Calculated properties

Within PBEsol, PbCsSe3 [P-1] (remark: without LO-TO splitting) is found to have a highest optical phonon frequency at Γ of 240 cm⁻¹.

Ni5Ta [F-43m] (-1.2% uniaxial strain along [111]) was studied in optB88-vdW, where its N(E) within ~0.2 eV of EF equals 0.727 states/eV per atom.

Within r2SCAN, ζ′-SnAu5 is found to have a unit cell dimension a of 5.130 Å, a lattice constant c of 14.52 Å, a density ρ of 16.61 g/cm³, a mean nearest-neighbour distance of 2.930 Å, a min. Sn–1NN distance of 2.962 Å and a first-shell Sn bond distance (max.) of 2.971 Å. When SnAu5 (R32) is measured, a = 5.092, c = 14.333 Å (diffraction) and the density is 17.08 g/cm³ (ζ', hcp).

Cu2PdPt [Fm-3m] was studied in MACE-MPA-0 (machine-learned potential), where its bulk modulus B0 equals 162 GPa.

Within PET-MAD-S 1.6 (machine-learned potential), Al4GaP5 [I-4] is found to have a ΔEf of -0.7 eV/atom.

SnH4 [C2/c] (at 3 GPa) was studied in HSE06+D3, where its calculated Eg^dir equals 5.513 eV.

Within r2SCAN, Be4Se3O [P-43m] is found to have a hole effective mass (harmonic mean over directions) of 0.473 m₀.

AgLaMg4 [P4/mmm] was studied in r2SCAN, where its mean atomic volume equals 24 Å³ per atom.